First-principles data

According to r²SCAN, Cd7Se3Te4 (space group R3m) (on the lattice of Cd7S3Te4) has a mean nearest-neighbor separation of 2.689 Å and an average of the 4 shortest interatomic distances from the Se site of 2.655 Å. According to BEEF-vdW, tetragonal AgHgPS4 (space group No. 82) has a V/N of 25.9 Å³/atom. At the PET-OMAD-S (machine-learned potential) level, triclinic CdMgZn3O5 (space group No. 1) (-1.2% uniaxial strain along [010]) shows a V/N of 12.5 Å³/atom. According to r²SCAN+rVV10, PbS (space group I4/mmm) has a V/N of 26.3 Å³/atom. Experimentally, PbS (Fm-3m) has a volume of 25.86 Å³/atom (120 K, diffraction). At the r²SCAN level, monoclinic Mg2Sn3O8 (space group No. 12) (on the lattice of Mg2Ru3O8) shows a bulk modulus K of 212 GPa. At the DFT-LDA level, monoclinic SnMoSe3Te (space group No. 6) shows a formation energy of -0.20 eV atom⁻¹. According to HSE, triclinic Cs2CaSnO4 (space group No. 2) (P-1 order) has a calculated density of 5.813 g/cm^3, a mean nearest-neighbor separation of 2.358 Å, a cell parameter a of 6.969 Å, a unit-cell parameter b of 7.863 Å and a length of lattice vector c of 9.077 Å. According to r²SCAN+D3(BJ), orthorhombic CCl2F3I (space group No. 64) (+1.2% uniaxial strain along [001]) has a V/N of 21.1 Å³/atom. According to r²SCAN, orthorhombic Cu2Cd3Sn (space group No. 65) has a formation energy of 0.19 eV atom⁻¹. According to TASK, triclinic CaAsP2 (space group No. 2) has a calculated energy band gap of 1.03 eV. At the PET-OMat-S (machine-learned potential) level, tetragonal Cs2Lu2Bi2S (space group No. 139) shows a lowest zone-center optical phonon frequency (negative if imaginary) of 41.20 cm⁻¹. According to MACE-MPA-0 (machine-learned potential), hexagonal ZnGa2GeO6 (space group No. 187) has an elastic constant C11 of 212.4 GPa, an elastic constant C12 of 218.1 GPa, an elastic constant C13 of 52.47 GPa, an elastic constant C33 of 69.90 GPa and an elastic constant C44 of 43.13 GPa. According to vdW-DF3-opt2, CuGeOS (space group P4/nmm) has a density of states N(E) averaged over approximately E_F ± 0.2 eV of 0.351 states/eV per atom. At the SG4 level, Zn4O3Te (space group I-42m) shows a bulk modulus K of 102 GPa. At the PBEsol+DMFT level, monoclinic MoPt4Se10 (space group No. 12) shows a max. long-lived d moment (PM state) of 1.949 μ_B and a largest instantaneous d-shell magnetic moment of 2.494 μ_B. At the HSE12s+SOC level, Au4Al5 (space group P-1) shows a calculated energy band gap of 0.00 eV. According to vdW-DF3-opt1, tetragonal SrSb4O6Br2 (space group No. 139) (-1.5% biaxial strain in the (001) plane) has an E_strained − E_unstrained of 4.809 meV per atom and a mean in-plane normal stress in the tension-positive convention of -2.838 GPa. At the HSE level, tetragonal KSrAs (space group No. 129) (on the lattice of KSrSb) shows a calculated direct band gap of 1.200 eV, a hole effective mass m_h* harmonically averaged over directions of 1.194 m0 and a median of the energy distribution of optical transitions of 3.682 eV. According to HSE, tetragonal Zr5WZn2 (space group No. 139) (-1% biaxial strain in the (110) plane) has a calculated energy band gap of 0.00 eV. At the r²SCAN level, LaSrO2Br (space group I4mm) shows an elastic constant C13 of 15.52 GPa, an elastic constant C33 of 49.42 GPa, an elastic constant C44 of 0.99 GPa and a Poisson's ratio (Voigt–Reuss–Hill average) of 0.356. According to GGA-PBEsol, NaHf2N3 (space group P-3m1) has an average electron effective mass of 0.61 m0. At the GAM level, Ba2RuZnN (space group P4/mmm) shows a formation energy of 0.03 eV atom⁻¹. According to r²SCAN+rVV10, monoclinic Sn2CdO3 (space group No. 11) (on the lattice of Sn2ZnO3) has a mean nearest-neighbor separation of 2.123 Å and an average of the 4 shortest interatomic distances from the Cd site of 2.262 Å. According to r²SCAN, Mg2YPO6 (space group R3) has a formation energy of -2.88 eV atom⁻¹.